1. CrAu4 [C2/m], +4.5% biaxial strain in the (001) plane, other dimensions held: PBEsol+DMFT computed band gap 0.00 eV
2. wolframite-type ScNbO$_4$ [P2/c, no. 13]: HISS computed band gap 6.09 eV; vs observed: optical gap = 4.8 eV (from a fit with excitons, not a Tauc plot, at room temperature, by diffuse reflectance, on a powder)
3. orthorhombic SnS [Pnma, no. 62]: HSE06 computed band gap 1.35 eV; vs observed: band gap = 1.1 eV
4. Cu2 Mg1 Se1 Si1 Te3 [Cm, no. 8]: PBEsol computed band gap 0.67 eV
5. Al3 Ir2 Rh1 [Cmmm, no. 65], +2% biaxial strain in the (001) plane, other dimensions held: PBEsol+SOC computed band gap 0.00 eV
6. In1 Mo1 O4 [Cmmm, no. 65]: LDA computed band gap 0.00 eV
7. Al3 In1 P1 Sb3 [R3m, no. 160]: CAM-B3LYP+SOC computed band gap 3.46 eV
8. Ti2PtS2Se4 [P3m1]: r2SCAN+rVV10 computed band gap 0.00 eV
9. Cd1 Mg1 S2 Se2 Zn2 [C2, no. 5], -2.25% biaxial strain in the (001) plane, other dimensions held: HSE06 computed band gap 2.89 eV
10. L12 TiAl$_3$ [Pm$\bar{3}$m, no. 221], +1% uniaxial strain along [110]: PBEsol computed band gap 0.00 eV; vs observed: unstrained TiAl3 (phase not stated): band gap = 0 eV (metallic, no gap)
11. Ni2Ge [P-62m]: HSE06 computed band gap 0.00 eV
12. B3P2Sb [Imm2], at 2 GPa: MS-B86bl computed band gap 0.69 eV
13. Mn5 Si1 [Cmmm, no. 65], at 4 GPa: PBEsol+DMFT computed band gap 0.00 eV
14. Ba2 Cd4 Ge1 Si3 Sr2 [I4mm, no. 107], on the lattice of Ba2Sr2Mg4Si3Ge: r2SCAN computed band gap 0.00 eV
15. Al2 Mo1 Ni1 [Cmmm, no. 65]: HISS computed band gap 0.00 eV
16. K6 O2 Se1 [P$\bar{3}$1m, no. 162]: MVS computed band gap 1.43 eV